Calculated properties

Within DFT (PBEsol), Na2TlBiI4Br2 [P1] (remark: doubtful) is found to have an average electron effective mass of 0.60 m_0.

Within DFT (r2SCAN), Rb4H2O2BrCl [Pm] is found to have an E_form of -1.7 eV per atom.

Within MEAM (force field), B2 PdCu [Pm-3m] (-0.5% isotropic strain within the (111) plane) is found to have a cell volume per atom of 13 Å^3/atom. As measured, unstrained PdCu (Pm-3m) has a volume of 13.34 Å³/atom (diffraction).

Within PET-OMat-S (machine-learned potential), Ru5Ni [P-6m2] (+3.6% uniaxial strain along [1-100]) is found to have a cell volume per atom of 14 Å^3/atom.

Within DFT (PBEsol), RuCoNiAl3 [P4mm] (+1% biaxial strain in the (110) plane) is found to have a lowest zone-center optical phonon frequency (negative if imaginary) of 132.6 1/cm.

Within hybrid DFT (HSE06), K2Na2OSe [P4mm] is found to have a lattice parameter along the a axis of 4.372 angstrom, a lattice parameter c of 7.099 angstrom, a crystallographic density Dx of 2.681 g/cm^3, a mean NN distance of 2.717 angstrom and an average nearest-neighbor distance around O (CN = 4) of 2.503 angstrom.

Within DFT (r2SCAN), ordered Mg0.5Zn0.5S0.5Se0.5 [R3m] is found to have an E_form of -1.2 eV per atom.

ordered Ga2S2Te0.5Se0.5 [Imm2] was studied in hybrid DFT (HSE06), where its computed band gap Eg equals 3.0 eV.

2H-GaS was studied in DFT (LDA), where its computed band gap Eg equals 1.3 eV. Experimentally, it has a band gap of 2.5 eV.

Within GFN1-xTB (tight binding), AlB3P4 [R3m] is found to have a cell volume per atom of 14 Å^3/atom.

Within PBEsol+SOC, ScCo3Al4 [Im-3m] (remark: doubtful: it includes the strain energy of another functional's geometry) is found to have a mixing energy relative to ScAl and CoAl in the Pm-3m structure of 353.2 meV atom⁻¹.

Ca2CuAuN [P4/mmm] was studied in OFR2, where its computed band gap Eg equals 0.0 eV.

TiRhZn [P4mm] was studied in DFT (PBEsol), where its ab-plane ρ × λ equals 14.38 10⁻¹⁶ Ω m², its ρλ along the c-axis equals 188.1 10⁻¹⁶ Ω m², its Poisson's ratio from the Hill-averaged bulk and shear moduli equals 0.310, its longitudinal wave speed cL in a polycrystal equals 5.472 km s⁻¹, its transverse wave speed cT in a polycrystalline solid equals 2.872 km s⁻¹ and its elastic Debye temperature θD equals 394.4 K.

Within hybrid DFT (HSE06), Ti3Rh2Ag [P4/mmm] is found to have a computed band gap Eg of 0.0 eV.

Within SevenNet-l3i5 (machine-learned potential), Zn2Sc2Zr [I4/mmm] is found to have a cell volume per atom of 20 Å^3/atom.

ordered Sn0.25Ge0.75 [R3m] (+0.5% isotropic strain within the (0001) plane) was studied in DFT (r2SCAN), where its cell volume per atom equals 26 Å^3/atom.

Within DFT (PBEsol), MgScIrPt [P4mm] is found to have an E_form of -0.9 eV per atom.

Cd4Hg2Se4TeS [Cm] was studied in EV93, where its orientationally averaged effective hole mass (harmonic average) equals 0.191 m_0.

Zn2Sc6O [Fm-3m] was studied in DFT (r2SCAN), where its crystallographic density Dx equals 4.127 g/cm^3, its mean NN distance equals 2.378 angstrom, its lattice parameter along the a axis equals 8.752 angstrom and its avg. NN distance at the Zn site (12 neighbors) equals 3.094 angstrom.

SrAu2PdGe [Imm2] was studied in DFT (r2SCAN), where its cell volume per atom equals 21 Å^3/atom.

Within DFT (PBEsol), Sc3Al2N5 [R-3m] is found to have a cell volume per atom of 10 Å^3/atom.

SrHfIrAl [F-43m] was studied in DFT (LDA), where its average electron effective mass equals 0.77 m_0.

Sc4Au4Cu3Ag [I4mm] was studied in DFT (r2SCAN), where its crystallographic density Dx equals 10.25 g/cm^3, its mean NN distance equals 2.787 angstrom, its lattice parameter along the a axis equals 4.879 angstrom, its lattice parameter c equals 17.23 angstrom, its average nearest-neighbor distance around Ag (CN = 10) equals 2.845 angstrom and its average nearest-neighbor distance around Cu (CN = 10) equals 2.815 angstrom.

Within HSE12s, CaHgF4 [P4/mmm] is found to have a computed minimum direct energy gap of 4.900 eV and a median of the energy distribution of optical transitions of 13.95 eV.